Computed values

* 6H-carborundum: non-SCC DFTB (tight binding) average volume per atom 10.5 Å³/atom [experimental value: volume 10.36 Å³/atom (6-layer polytype, diffraction)]
* Nb2O5 in C2/m: DFT-PBE density ρ 3.448 g/cc, average distance from each atom to its closest neighbor 1.864 Å, unit-cell edge length a 8.542 Å, unit cell dimension b 6.729 Å, conventional-cell β 130.0 °, mean distance between the niobium site and the 5 closest atoms 1.943 Å [experimental value: Nb2O5 (phase not stated): density 4.47 g/cm³ (theoretical (fully dense))]
* In4N3Cl3, 2D form: DFT (LDA) (remark: doubtful) valence band maximum below the vacuum level 5.81 eV
* Cd5Pb3Te8 (cadmium lead telluride) in Cm, constrained to the Cd5Hg3Te8 lattice: HSE06@PBE computed energy gap 1.26 eV
* AsSbSeTe2, 2D form: DFT-PBE lowest optical-branch frequency at the BZ center (negative for an imaginary mode) 26.98 cm⁻¹
* Pd5AuSn2 intermetallic in Amm2: revTPSS density of states within about 0.2 eV of the Fermi energy 0.367 states/eV per atom
* Cu3Mg2CdSb4 (copper magnesium cadmium antimonide) in P-42m, at a pressure of 8 GPa: DFT-PBEsol average volume per atom 21.6 Å³/atom
* In2Ga2NAs3 in Pm, -0.5% biaxial strain in the (100) plane: DFT-PBEsol average volume per atom 21.6 Å³/atom
* LaYAl2O6 (lanthanum yttrium aluminum oxide) in Imm2, under biaxial strain of +1.5% in the (001) plane: MACE-MPA-0 (machine-learned potential) E(ε) − E(0) 5.541 meV atom⁻¹, mean biaxial stress (tension positive) 5.307 GPa
* silicon dioxide (SiO2) in Cc: DFT-PBE CBM effective mass 0.55 m_0 [experimental value: SiO2 (amorphous): electron mass 0.5 m_e (film, tunnelling effective mass, thermally grown thin oxide, Fowler-Nordheim tunnelling)]
* TaTi3Si4 in Pmmm, +1% biaxial strain in the (100) plane, other dimensions held: DFT-PBE average distance from each atom to its closest neighbor 2.617 Å, shortest Ti nearest-neighbour distance 2.600 Å, maximum distance from Ti to its first-shell neighbors 2.953 Å
* Hf2ZrTiS8 (hafnium zirconium titanium sulfide) in P-42m: MACE-MPA-0 (machine-learned potential) heat of formation -1.24 eV/atom
* PdAg2Cu3Sn2 intermetallic in Pm, under uniaxial strain of -2.4% in the [100] direction: DFT (LDA) average volume per atom 15.1 Å³/atom
* YGe2NbO8 in I-4: MACE-MPA-0 (machine-learned potential) average volume per atom 11.0 Å³/atom
* BiSH in P4/nmm: SevenNet-0 (machine-learned potential) (remark: doubtful: it relaxed to a cell whose proportions differ from the given one's by over 8%) average volume per atom 16.7 Å³/atom
* Ag3SiP7 in P21/m: PET-OMat-S (machine-learned potential) heat of formation -0.04 eV/atom
* elemental tin (Sn) in Pm-3m: PBEsol+SOC density of states within about 0.4 eV of the Fermi energy 0.543 states/eV per atom
* SnPtTe4 in P2/m, +2.4% uniaxial strain along [010], other dimensions held: DFT-PBEsol average distance from each atom to its closest neighbor 2.770 Å, shortest Te nearest-neighbour distance 2.718 Å, maximum distance from Te to its first-shell neighbors 3.013 Å
* HfHg2 in Fd-3m: vdW-DF-cx lowest optical-branch frequency at the BZ center (negative for an imaginary mode) -59.52 cm⁻¹
* Hf2S3Se in P3m1: MACE-MPA-0+D3(BJ) (machine-learned potential) heat of formation -1.62 eV/atom
* In2AlSb3 (indium aluminum antimonide) in C222: DFT-PBEsol computed energy gap 0.21 eV
* PdNiGe2 (palladium nickel germanide) in Pmn2_1, +1% [001] uniaxial strain, lateral dimensions fixed: DFT-PBE computed energy gap 0.00 eV
* CuInSSe in R3m, +1% [11-20] uniaxial strain, lateral dimensions fixed: DFT-PBE average distance from each atom to its closest neighbor 2.452 Å, shortest Se nearest-neighbour distance 2.666 Å, maximum distance from Se to its first-shell neighbors 2.677 Å
* rock-salt TiC in Fm-3m, at 3 GPa: DFT-PBE (remark: without LO-TO splitting) maximum zone-center phonon frequency (no LO-TO splitting) 525 cm⁻¹